First-principles data

PbF2 in Fm-3m was studied in GGA-PBE, where its density equals 7.540 g/cm³, its mean distance to the nearest neighbour equals 2.598 Å, its lattice constant a equals 6.000 Å and its mean distance from the Pb site to its 8 nearest neighbours equals 2.598 Å. Experiment gives PbF2 (Fm-3m) a density of 7658 kg/m³ (cubic, fluorite type (C1)) and a = 5.939 Å (powder XRD).
Al5Co2MnPtIr in No. 6 was studied in PET-OMat-S (machine-learned potential), where its shear modulus (Hill average) equals 83.49 GPa, its Young's modulus (Hill average) equals 215.9 GPa, its Poisson's ratio (Hill average) equals 0.293, its longitudinal speed of sound in a polycrystal equals 5.622 km/s, its transverse speed of sound in a polycrystal equals 3.044 km/s and its elastic Debye temperature equals 432.2 K.
Within GGA-PBEsol, Nb3CN2 in No. 47 (remark: doubtful: it includes the strain energy of another functional's geometry) is found to have a formation energy of -1.16 eV per atom.
Within WC, HfVO4 in P-4m2 is found to have a largest spin moment on one atom of 0.946 μB.
Within revPBE, Ti in Fm-3m is found to have a density of states at the Fermi level of 1.772 states/eV per atom, a mean Fermi velocity of 3.294 10⁵ m/s and an energy relative to the P6/mmm structure of 60.05 meV/atom.
Mn3IrAl3Sn in P-6m2 (-2.4% biaxial strain in the (0001) plane) was studied in r²SCAN, where its largest spin moment on one atom equals 3.183 μB.
WMo2ReSe8 in Pmm2 was studied in rev-vdW-DF2, where its density equals 8.086 g/cm³, its mean distance to the nearest neighbour equals 2.532 Å, its lattice constant a equals 3.279 Å, its lattice constant b equals 13.06 Å, its lattice constant c equals 5.722 Å and its mean distance from the Se site to its 3 nearest neighbours equals 2.544 Å.
SrMnSbF in No. 129 (biaxial ε_∥ = +0.75%, (001) plane) was studied in r²SCAN, where its net magnetic moment equals 0.00 μB per atom.